With PBEsol, we obtain for Al2B3As3Sb2 in Imm2 an E_f of 0.2 eV atom⁻¹.
With mBEEF, we obtain for a sheet of TaS5 in P21/m (1 layer) (remark: doubtful: it includes the strain energy of another functional's geometry) an E_f of -0.4 eV atom⁻¹.
Calculations on Pd6Ni2AgSn3 in C2/m with SevenNet-l3i5 (machine-learned potential) yield an E_f of -0.4 eV atom⁻¹.
With r²SCAN, we obtain for V3Fe4Ga in Pmmm (remark: doubtful) an E_f of -0.1 eV atom⁻¹.
Calculations on TiTa5Ge3 in R3 with PET-OMat-S (machine-learned potential) yield an E_f of 0.0 eV atom⁻¹.
With SG4, we obtain for Zr5C4N in Immm (remark: doubtful: it includes the strain energy of another functional's geometry) an E_f of -1.1 eV atom⁻¹.
Calculations on HfTi2Te4Se2 in C2/c with MACE-MPA-0 (machine-learned potential) (remark: doubtful: it includes the strain energy of another functional's geometry) yield an E_f of -0.9 eV atom⁻¹.
With PBEsol, we obtain for Zr2SiGeO8 in I-4m2 an E_f of -3.0 eV atom⁻¹.
With PBEsol, we obtain for PbGe3Te12 in I4/mmm an E_f of 0.0 eV atom⁻¹.
Calculations on Ag3Al in C2/c with PBEsol yield an E_f of -0.1 eV atom⁻¹.
Calculations on a two-dimensional crystal of In8Te5SeS2 with HSE06 yield an E_f of -0.5 eV atom⁻¹.
Calculations on Ba2CaUO6 in P2_1/c with LDA yield an E_f of -3.4 eV atom⁻¹. In the lab, Ba2CaUO6 (perovskite type) shows a formation enthalpy of -3.4159 eV/atom (298.15 K, solution calorimetry).
Calculations on YZnNiGe2 in I-4m2 with r²SCAN yield an E_f of -0.6 eV atom⁻¹.
Calculations on Cu4Zn2SiGeSe6Te2 in Pm with r²SCAN yield an E_f of -0.4 eV atom⁻¹.
Calculations on KAgSe in P4/nmm with TM (remark: doubtful: it includes the strain energy of another functional's geometry) yield an E_f of -0.7 eV atom⁻¹.
Calculations on Sc2HfIr3 in P4/mmm with PET-OMAD-S (machine-learned potential) yield an E_f of -1.0 eV atom⁻¹.
Calculations on a two-dimensional crystal of SnAsSe3 in P6_3mc (1 layer) with MS-PBEl (remark: doubtful: it includes the strain energy of another functional's geometry) yield an E_f of -0.2 eV atom⁻¹.
Calculations on Sc3SiSe2 in Immm with r2SCAN+D3(BJ)-ATM yield an E_f of -1.6 eV atom⁻¹.
With r2SCAN+SOC, we obtain for BaMg2Ag2Ga2 in R-3m (remark: doubtful: it includes the strain energy of another functional's geometry) an E_f of -0.3 eV atom⁻¹.
With r2SCAN+D3(BJ)-ATM, we obtain for YCuOSe in P4/nmm an E_f of -2.2 eV atom⁻¹.
Calculations on D019 MoCo3 with PBEsol yield an E_f of -0.1 eV atom⁻¹. When MoCo3 (P63/mmc) is measured, the formation enthalpy is -21.2 kJ/mol, or -0.05493 eV/atom (298 K, solid-electrolyte emf data).
Calculations on Mg4Sc5Ni in P4/mmm with PBEsol yield an E_f of -0.1 eV atom⁻¹.
With SOGGA, we obtain for Y3PdAl5 in P-62m (remark: doubtful: it includes the strain energy of another functional's geometry) an E_f of -0.7 eV atom⁻¹.
Calculations on Cu3AuLi16 in I4/m with PBEsol yield an E_f of 0.0 eV atom⁻¹.